Compound, Symmetry, System, Method, Volume [Å³ per atom], measured
ordered Mg0.25Cd0.75Se, P-43m, -, HSE06 hybrid DFT, 28, -
Cu, Fm-3m, -, r2SCAN+D4, 11, volume = 11.81 Å³/atom (diffraction)
DyHCl2, P63/mmc, -, rev-vdW-DF2, 19, -
Mo6SrTe6, P-6, -, r2SCAN meta-GGA, 27, -
TlLiHPO3, C2, -, r2SCAN+rVV10, 13, volume = 13.84 Å³/atom (diffraction)
Y5SiTe4, I4/m, -, r2SCAN+rVV10, 28, -
Dy2HfO5, C2/c, -, r2SCAN meta-GGA, 14, -
CuBSeS, I212121, -, HSE06 hybrid DFT, 16, -
Cr2FeLi3O6, C2/m, -, r2SCAN meta-GGA, 9, -
SnIn2Se4, Pnma, -, r2SCAN+rVV10, 25, -
Ba2V2O7 (barium divanadate), P-1, -, r2SCAN meta-GGA, 16, -
TiCa3O5, I4/mcm, -, r2SCAN+rVV10, 13, -
Ba24Nb15O64S, R3m, -, r2SCAN meta-GGA, 17, -
hydrophilite (calcium dichloride), -, -, r2SCAN meta-GGA, 28, volume = 28.09 Å³/atom (diffraction)
YAM (yttrium aluminum monoclinic), -, -, r2SCAN meta-GGA, 14, "volume = 13.60 Å³/atom (293 K, diffraction)"
V5Si4, P41212, -, DFT (PBEsol), 13, -
Ru56Mo8O, P3m1, spin-restricted, r2SCAN meta-GGA, 14, -
ZrNiGa, P-62m, -, r2SCAN meta-GGA, 16, -
Ga7BN8, Cm, -, HSE06 hybrid DFT, 11, -
PdCd15Cu32O64, P1, -, r2SCAN+U, 11, -
Cu5Ni, P-3m1, -, r2SCAN meta-GGA, 11, -
SnScCuS3, Cmc21, -, r2SCAN meta-GGA, 20, -
GaY3N2, P63/mmc, -, HSE06 hybrid DFT, 18, -
BaSbO3, R-3, -, r2SCAN meta-GGA, 15, -